According to PBE, ordered BeZnSe1.5Te0.5 (Pmm2) (remark: doubtful) has a directionally averaged hole effective mass (harmonic mean) of 0.454 m₀.
According to PET-OMat-S+D3(BJ) (machine-learned potential), ordered In0.5Al0.5Sb0.5P0.5 (Cm) has a bulk elastic modulus of 59 GPa.
At the PBE level, B substituting for C in zinc-blende SnC (F-43m) (12.5% B) (remark: doubtful) shows a computed largest spacing between adjacent energy levels near the Fermi level of 0.288 eV.
According to r2SCAN, Al1 As4 B1 Ga2(11-20) (P3m1) (d_slab = 9.6 Å) has an EA of 4.10 eV.
At the LAK level, h-MgO (remark: doubtful: it includes the strain energy of another functional's geometry) shows a ΔHf of -2.99 eV atom⁻¹. In the lab, MgO (cubic, Fm-3m) shows a formation enthalpy of -601 kJ/mol.
According to r2SCAN, O4 P1 Sc1(1 0 0) (I-4) (d_slab = 11.4 Å) has an EA of 3.37 eV.
According to PET-OMat-S (machine-learned potential), ordered InP0.5As0.25Sb0.25(0 1 0) (Cm) (d_slab = 8.6 Å) has a γ_surf of 0.42 J m-2.
At the PBE+D3(BJ) level, the (100) surface of AgCuAl (I4mm) (14.2 Å film) shows a computed bandgap energy of 0.00 eV.
According to LDA, a sheet of B2 S2 Te1 (P-3m1) (3 layers thick) has a computed bandgap energy of 0.00 eV.
According to r2SCAN, a neutral Mo-on-Be antisite (site 1 of 2) in C14 Be2Mo (P63/mmc) (36-atom cell, Be-rich) (remark: doubtful: it includes the strain energy of another functional's geometry) has a formation energy of 3.82 eV.
According to LDA, Bi1 Mn1 (P63/mmc) (remark: doubtful) has a near-Fermi-level density of states (DOS, window half-width ≈ 0.2 eV) of 0.635 states/eV per atom, a mean Fermi speed of 4.377 10⁵ m/s and an electron spin polarization in an energy window around EF of -8.52 %.
At the PBEsol level, Fe1 Mo1 Si2(0 0 1) (P21) (d_slab = 4.7 Å) shows an average nearest-neighbor distance of 2.385 Å, a separation of the film's two opposite outermost atomic planes of 3.277 Å and a smallest interatomic separation of 2.339 Å.
According to PBE, the (11-20) surface of wurtzite InN (P63mc) (7.2 Å film) has an EA of 4.83 eV. In the lab, InN (P63mc) shows an electron affinity of 5.8 eV (approximate).
At the BLYP level, Bi1 Pd1 Pt1 Sb1(11-20) (P3m1) (d_slab = 8.4 Å) (remark: doubtful) shows a near-Fermi-level density of states (DOS, window half-width ≈ 0.2 eV) of 0.350 states/eV per atom.
At the PBEsol level, C1 Mg2 O1 Sr1(11-20) (P3m1) (d_slab = 3.7 Å) shows a γ_surf of 0.90 J m-2.
At the PBEsol level, Ag1 Au1 In1 (R3m) shows a ΔHf of -0.02 eV atom⁻¹.
According to r2SCAN, Pb substituting for In (site 2 of 3) in In3Al2P4As (Cm) (1 in 9) (remark: doubtful: it includes the strain energy of another functional's geometry) has a substitutional energy of 1.77 eV.
According to PBE+D3(BJ), a neutral Sb interstitial (Sb_i) in In1 Sb1 Te3 (R3m) (35-atom supercell, referenced to the pure elements) has a formation energy of 1.65 eV.
According to PBE, O4 Ti1 V1 (P21) has a near-Fermi-level density of states (DOS, window half-width ≈ 0.4 eV) of 0.424 states/eV per atom, an electron spin polarization in an energy window around EF of 87.46 % and a largest local magnetic moment (spin contribution) of 0.750 Bohr magnetons.
According to PBEsol, SnSi2CGe2 (Cm) has a ΔHf of 0.34 eV atom⁻¹.
According to PBEsol, C1 Mo1 W1(0 0 1) (P21212) (d_slab = 6.0 Å) has a work function φ of 4.45 eV.
At the PBEsol level, ordered In0.4Ga0.2Al0.4Sb (Cm) (remark: doubtful: it includes the strain energy of another functional's geometry) shows a ΔE_mix vs. Imm2 In3Al2Sb5 and Imm2 Ga3Al2Sb5 of 2.527 meV/atom.
According to PBEsol, HfTiO4 (C2/m) has a ΔHf of -3.31 eV atom⁻¹. When HfTiO4 (orthorhombic alpha-PbO2 type, disordered, Pbcn) is measured, the formation enthalpy is -2034 kJ/mol (powder, 298 K, oxide-melt solution calorimetry with tabulated oxide enthalpies).
At the PBEsol level, a (100) film of Ge1 O2 (t ≈ 11 Å, outermost O atoms replaced with Se) shows a work function φ of 4.67 eV.